First-principles data

La2Ru2SnSi (lanthanum ruthenium tin silicide) (#99) by PBEsol+DMFT -> largest lasting moment of a d shell in the paramagnet 0.043 μB, largest instantaneous moment of a d shell 1.463 μB, mass enhancement of the quasiparticles 1.054
intermetallic RhPt2Cu4Ni (#139), -0.5% biaxial strain in the (001) plane by GGA-PBEsol -> calculated band gap 0.00 eV
Mn3PtNi2 (Pmma) by TM -> density of states within about 0.4 eV of the Fermi level 0.543 states/eV per atom, spin polarisation near the Fermi level -23.76 %, largest spin moment on one atom 3.682 μB
intermetallic Hf2Mn (#139) by r²SCAN -> density 12.80 g/cm³, mean distance to the nearest neighbour 2.720 Å, lattice constant a 3.202 Å, lattice constant c 10.42 Å, mean distance from the Hf site to its 14 nearest neighbours 3.073 Å
Mo3ReS6Te2 (#44), +1.5% biaxial strain in the (010) plane by N12 -> calculated band gap 0.00 eV
AgHg2InSe2S2 (#8) by HSE (remark: doubtful: it includes the strain energy of another functional's geometry) -> energy relative to the Fmm2 order -2.045 meV/atom
MnCoF6 (manganese cobalt fluoride) (#148) by GGA-PBEsol -> shear modulus (Hill average) 38.37 GPa, Young's modulus (Hill average) 87.10 GPa, elastic constant C11 77.05 GPa, elastic constant C12 -5.81 GPa, elastic constant C13 34.64 GPa
silicon(IV) oxide (#182), -3% uniaxial strain along [1-100], other dimensions held by HSE -> mean distance to the nearest neighbour 1.605 Å, shortest distance from O to its first shell of neighbours 1.602 Å, longest distance from O to its first shell of neighbours 1.610 Å
intermetallic NiAl2 (#12), +1.5% biaxial strain in the (100) plane by EAM (force field) -> energy relative to the unstrained cell 4.254 meV/atom, mean in-plane stress, positive in tension 3.263 GPa
PtZrMoSe6 (platinum zirconium molybdenum selenide) (#156) by r2SCAN+rVV10 -> density of states within about 0.2 eV of the Fermi level 0.208 states/eV per atom
LiFeI4 (P2/m), no spin by LAK (remark: doubtful: it includes the strain energy of another functional's geometry) -> energy relative to the ferromagnetic start 1789 meV per Fe atom
α-Bi2SeO5 (Aem2), +3% biaxial strain in the (010) plane by PET-OMat-S+D3(BJ) (machine-learned potential) -> volume 16.7 Å³/atom [measured: unstrained Bi2SeO5 (Aem2): volume = 15.91 Å³/atom (293 K, diffraction)]
hcp elemental ruthenium, +1.6% biaxial strain in the (0001) plane, other dimensions held by GGA-PBEsol (remark: without LO-TO splitting) -> highest zone-center phonon 254 cm-1
HfZrSn2S8 (hafnium zirconium tin sulfide) (#12), +2.4% biaxial strain in the (001) plane, other dimensions held by r²SCAN (remark: doubtful) -> hole mass (harmonic mean over directions) 0.504 m_e
sulfurous anhydride (#41) by GW (G0W0 from r2SCAN) -> calculated band gap 7.03 eV
Cs2LiRhF6 (Fm-3m) by r²SCAN -> onset of strong absorption (10 per μm) 5.360 eV, reflectance at 589 nm 6.855 %, refractive index at 589 nm 1.709, extinction coefficient at 589 nm 0.000, refractive index at 193 nm 2.961, extinction coefficient at 193 nm 0.720
InB6N4As3 (#44), -1.6% biaxial strain in the (010) plane by GGA-PBEsol -> volume 9.9 Å³/atom
intermetallic Cu2Ag6In (#71) by GGA-PBEsol -> volume 16.0 Å³/atom
krypton(II) fluoride (#225) by r2SCAN+D3(BJ) -> density 3.716 g/cm³, mean distance to the nearest neighbour 2.605 Å, lattice constant a 6.016 Å, shortest distance from Kr to another atom 2.605 Å [measured: KrF2 (tetragonal): density = 3.24 g/cm³ (298 K)]
Be2HgZn2Te5 (I-4m2) by GGA-PBEsol -> electron effective mass 0.11 m_e
Zn4InAlO7 (zinc indium aluminum oxide) (#194), -0.8% uniaxial strain along [1-100] by HSE06@PBE -> calculated smallest direct gap 3.078 eV
Ta4FeP (P4/mcc), +2.4% biaxial strain in the (001) plane, other dimensions held by SOGGA -> density of states within about 0.4 eV of the Fermi level 0.863 states/eV per atom
intermetallic V2PtNi3 (#123) by PET-OMat-S (machine-learned potential) -> lowest optical phonon at the zone centre (negative if imaginary) 82.42 cm⁻¹
intermetallic Sr4Cd5La (#123) by GGA-PBEsol -> density of states within about 0.2 eV of the Fermi level 0.765 states/eV per atom, shear modulus (Hill average) 18.35 GPa, Young's modulus (Hill average) 46.12 GPa, elastic constant C11 45.89 GPa, elastic constant C12 24.97 GPa, elastic constant C13 23.70 GPa